Simulation summary

* CuSe₃Br (Pmna): r2SCAN+rVV10 calculated direct band gap 1.18 eV
* SnMgSrSe₄ (Fdd2): r2SCAN0 calculated direct band gap 3.91 eV
* chalcopyrite CdGeP₂ (I4̄2d), geometry optimized with r2SCAN: an optimally tuned hybrid with spin-orbit coupling calculated direct band gap 1.57 eV; vs measured: band gap = 1.72 eV (chalcopyrite, 298 K, direct)
* CuSCN (Pbca): r2SCAN0 calculated direct band gap 4.66 eV; vs measured: CuSCN (rhombohedral beta-CuSCN, R3m): smallest direct gap = 3.84 eV (film, UV-vis absorption)
* MoF₅ (C2/m): vdW-DF-cx calculated direct band gap 0.27 eV
* monoclinic double perovskite NbYSr₂O₆: r2SCAN0 calculated direct band gap 6.10 eV; vs measured: band gap = 3.9 eV (powder, diffuse reflectance)
* alpha-MnS (Fm3̄m), geometry optimized with r2SCAN: B3LYP calculated direct band gap 3.55 eV
* Pb3O4 (P42/mbc): optB88-vdW calculated direct band gap 1.20 eV
* Cs2HgSe2 (Pbam): r2SCAN+D3 calculated direct band gap 2.33 eV; vs measured: optical gap = 3.0 eV (at an unstated temperature, by diffuse reflectance, on a powder)
* CuBaSF (P4/nmm), geometry optimized with r2SCAN: B3LYP calculated direct band gap 3.18 eV; vs measured: band gap = 3.2 eV (P4/nmm, 298 K, bulk, undoped)
* ZnCo2O4 (Fd-3m): BLYP calculated direct band gap 0.87 eV; vs measured: ZnCo2O4 (Fd-3m): optical gap = 2.26 eV (film, optical transmission)
* vacancy-ordered double perovskite Cs₂TeI₆: RPBE calculated direct band gap 1.92 eV
* InI (Cmcm), r2SCAN+rVV10 optimized structure: mTASK calculated direct band gap 1.99 eV
* MgBa₃Sb₂O₉ (P6₃/mmc): r2SCAN0 calculated direct band gap 6.37 eV
* trigonal Cs₃Sb₂Cl₉ (P321), r2SCAN+rVV10 optimized structure: HISS calculated direct band gap 3.30 eV; vs measured: Cs3Sb2Cl9 (orthorhombic beta phase, Pnma): optical gap = 2.86 eV (UV-vis absorption)
* KInS2 (C2/c): revPBE calculated direct band gap 2.08 eV